First-principles data

Ir$_3$GaGe$_2$ in P6/mmm by LDA (VWN) → density of electronic states g(E) within roughly 0.2 eV on either side of the Fermi level 0.464 states/eV per atom
TiMo$_2$TaSi$_4$ in Pmm2, (100) biaxial strain, ε = +1.2% by AM05 (remark: doubtful) → density of electronic states g(E) within roughly 0.2 eV on either side of the Fermi level 0.446 states/eV per atom
Nb$_4$InGaC$_2$ in P$\bar{6}$m2 by BLYP → density of electronic states g(E) within roughly 0.2 eV on either side of the Fermi level 0.467 states/eV per atom
ThCuPO in P4/nmm, +2% biaxial strain in the (110) plane by PBEsol → density of electronic states g(E) within roughly 0.2 eV on either side of the Fermi level 0.056 states/eV per atom, total energy per atom referenced to zero strain 9.298 meV per atom, mean in-plane stress σ$_∥$ (positive = tensile) 4.866 GPa
Ta$_3$Co$_2$ in I4/mmm by HSE06 → density of electronic states g(E) within roughly 0.2 eV on either side of the Fermi level 0.796 states/eV per atom
UReB$_3$ in P6$_3$/mmc by LDA+SOC → density of electronic states g(E) within roughly 0.2 eV on either side of the Fermi level 0.792 states/eV per atom
FeIrNi6 in P4/mmm by LDA → density of electronic states g(E) within roughly 0.2 eV on either side of the Fermi level 1.560 states/eV per atom, spin polarization ratio near the Fermi energy -36.81 %, VRH shear modulus G 106.0 GPa, modulus of elasticity (Hill average) 280.0 GPa, elastic constant C$_{11}$ 435.6 GPa, elastic constant C$_{12}$ 137.2 GPa
Pt2Sn3 in R-3c by PBEsol (remark: doubtful) → density of electronic states g(E) within roughly 0.2 eV on either side of the Fermi level 0.356 states/eV per atom
IrB2 in Pmmn, at 20 GPa by optB88-vdW → density of electronic states g(E) within roughly 0.2 eV on either side of the Fermi level 0.258 states/eV per atom
VBAsO in P4/nmm by vdW-DF-cx → density of electronic states g(E) within roughly 0.2 eV on either side of the Fermi level 0.435 states/eV per atom, spin polarization ratio near the Fermi energy 86.03 %, highest spin magnetic moment among all atomic sites 2.289 μ_B
CuGaSeTe in R3m by r2SCAN+rVV10 → density of electronic states g(E) within roughly 0.2 eV on either side of the Fermi level 0.259 states/eV per atom
Zr2Ta2NbRu in C2/m by PBEsol → density of electronic states g(E) within roughly 0.2 eV on either side of the Fermi level 0.793 states/eV per atom
Mn$_3$Pt in Pm$\bar{3}$m, magnetic moments in a 120° arrangement by LDA → density of electronic states g(E) within roughly 0.2 eV on either side of the Fermi level 0.557 states/eV per atom, average band velocity magnitude at E$_F$ 3.267 10⁵ m/s, highest spin magnetic moment among all atomic sites 2.266 μ_B [experiment: Mn3Pt (Pm-3m): ordered moment 3 μB (for Mn, give or take 0.3, at 77 K, by neutron diffraction, on a powder)]
Ta3VCo2 in Fmm2, +0.5% uniaxial strain along [001] by HSE06 → density of electronic states g(E) within roughly 0.2 eV on either side of the Fermi level 0.570 states/eV per atom
Sb2O2Se in Immm by r2SCAN → density of electronic states g(E) within roughly 0.2 eV on either side of the Fermi level 0.044 states/eV per atom
Hf$_2$RePt in P4/mmm by PBEsol+SOC → density of electronic states g(E) within roughly 0.2 eV on either side of the Fermi level 0.503 states/eV per atom, average band velocity magnitude at E$_F$ 4.744 10⁵ m/s